Simulation summary

As measured, CdAl2S4 (I-4) has a volume of 22.82 Å³/atom (diffraction). defect chalcopyrite cadmium aluminum sulfide was studied in PET-MAD-S 1.6 (machine-learned potential), where its average volume per atom equals 22.7 Å^3/atom. Within PBE+U, Co1 Ni6 O8 (space group I4/mmm) is found to have an average volume per atom of 9.7 Å^3/atom.